DFT results

At the rev-vdW-DF2 level, beta-ZrI<sub>2</sub> shows a net magnetic moment of 0.00 μB/atom.

According to LDA, K<sub>2</sub>Se<sub>5</sub> in Cmcm, no. 63 (compare: mixture) has a volume in LDA of 26.08 Å³ per atom and a formation energy in LDA of -0.616 eV per atom.

At the HSE06 level, RbMoO3(OH) in P1 shows a computed least direct gap of 4.90 eV.

At the r²SCAN+U level, La2NiO4 in Immm shows a computed band gap of 1.89 eV. In experiments on La2NiO4 (phase not stated), the optical gap is 4.0 eV.

At the r²SCAN+rVV10 level, PbIn2Se4 in Cccm shows a density of 6.28 g/cm³, an energy above competing phases of 15 meV/atom and a cohesive energy of 3.41 eV/atom.

According to r2SCAN, BaSb<sub>2</sub>O<sub>4</sub> in C2/m, no. 12 has a hole mass in the heaviest direction of 33.71 mₑ, a holes' distance to the next band at their edge of 0.39 eV, an electrons' least distance to the next band, among the states near their edge of 0.32 eV, a holes' least distance to the next band, among the states near their edge of 0.08 eV, a mean mass of the heavier carrier of 1.61 mₑ and a ratio of the heavier carrier's mean mass to the lighter one's of 1.07.

According to optB86b-vdW, In<sub>2</sub>Al<sub>2</sub>BiAs<sub>3</sub> in P3m1, no. 156 has a formation energy of -0.19 eV/atom.

According to r²SCAN+rVV10, KMo<sub>3</sub>Te<sub>9</sub> in Cm, no. 8 has a formation energy of -0.27 eV/atom.

At the phonons alone in PBEsol, at 300 K level, NiCuSn<sub>2</sub> in P6<sub>3</sub>/mmc, no. 194 shows a mean free path of electrons at 300 K of 16.6 nm.

According to r2SCAN, Cs<sub>2</sub>NaYCl<sub>6</sub> in Fm-3m, no. 225 has a volume of 31.0 Å³/atom. Experiment gives it a volume of 30.97 Å³/atom (diffraction).

According to r²SCAN+rVV10, Ba4H4ICl3 in P4mm has a net magnetic moment of 0.00 μB/atom.

At the an optimally tuned hybrid with spin-orbit coupling level, double perovskite Cs2AgInBr6 in Fm-3m shows a computed band gap of 2.53 eV. Experimentally, it has an optical gap of 2.36 eV (powder, diffuse reflectance).

According to r²SCAN+rVV10, KNaNiP in P21/m (remark: the magnetic order is undecided) has a largest atomic moment of 0.19 μB, a magnetisation of 0.00 T, a size of the spin polarisation at Fermi level of 0.0 % and a lead of parallel spins over the best other order of -2.6 meV per magnetic atom.

According to AMSET in r²SCAN with spin-orbit coupling, CdSb<sub>2</sub>O<sub>6</sub> in P-31m, no. 162 (temperature: 300, carriers: electrons, doping: 19) has a mobility of electrons at 300 K by AMSET of 95 cm²/(V s), a Seebeck coefficient with 10¹⁹ electrons per cm³ at 300 K by AMSET of -131 μV/K and a peak power factor with electrons at 300 K by AMSET of 3.3 μW/(cm K²). Experimentally, CdSb2O6 (P-31m) has an electron mobility of 1.9 cm²/(V s) (film, 1.3e+20 carriers per cm³, Hall mobility, Y-doped).

According to r2SCAN, Ni3CuZn4 in I4/mmm has a formation energy of -0.21 eV/atom.

According to r²SCAN+rVV10, Ca<sub>2</sub>Rh<sub>3</sub>Ir in R-3m, no. 166 (remark: the magnetic order is undecided) has a largest atomic moment of 0.27 μB, a magnetisation of 0.08 T, a size of the spin polarisation at Fermi level of 14 % and a lead of parallel spins over the best other order of 3 meV per magnetic atom.

According to r²SCAN+rVV10, Tl<sub>2</sub>SnCl<sub>6</sub> in Fm-3m, no. 225 has a density-of-states mass of the electrons of 0.44 mₑ, an electron mass in the lightest direction of 0.45 mₑ, an electron mass in the heaviest direction of 0.45 mₑ, an electrons' distance to the next band at their edge of 4.34 eV, a density-of-states mass of the holes of 5.67 mₑ and a hole mass in the lightest direction of 1.53 mₑ.

According to r2SCAN, ScRh<sub>6</sub>Ir in Fm-3m, no. 225 has a share of sunlight that a flat surface absorbs of 21 %, a plasmonic quality −ε1/ε2 at 633 nm of 1.05, a reflectance at 633 nm of 79 %, a transmittance of daylight through a film 10 nm thick of 15 %, a contrast of the reflectance between polarisations at 633 nm of 0 points and a mean ε2 of the transitions between bands from 800 to 2500 nm of 80.9.

According to r²SCAN with spin-orbit coupling, AgHg2Te2I in Cmc21 has a spin splitting at the valence edge in r2SCAN of 4 meV, a Rashba coefficient of the valence edge in r2SCAN of 0.28 eV Å, a share of the valence edge's spins on one axis in r2SCAN of 67 %, an overall share of the valence edge's spins on one axis in r2SCAN of 59 % and a spin splitting at the conduction edge in r2SCAN of 3 meV.

At the r2SCAN level, YbH<sub>2</sub> in P-62m, no. 189 shows a density of 8.91 g/cm³, an energy above competing phases of 8 meV/atom and a cohesive energy of 2.94 eV/atom. As measured, YbH2 (orthorhombic, Pnma) has a density of 8.09 g/cm³.

At the r2SCAN level, Ta<sub>3</sub>NiH<sub>4</sub> in P4/mmm, no. 123 shows a density of 13.51 g/cm³, an energy above competing phases of 93 meV/atom, a cohesive energy of 4.84 eV/atom and a states at Fermi level of 0.43 per eV per atom.

At the r2SCAN level, ThP<sub>2</sub> in Pnma, no. 62 shows a net magnetic moment of 0.00 μB/atom.

At the r2SCAN level, V<sub>2</sub>WOs<sub>2</sub>Si in P-3m1, no. 164 shows a density of 14.26 g/cm³, a cohesive energy of 6.76 eV/atom and a states at Fermi level of 0.23 per eV per atom.

At the r²SCAN, of the electrons alone level, RbAuTe in Pmma, no. 51 shows a refractive index of 2.188.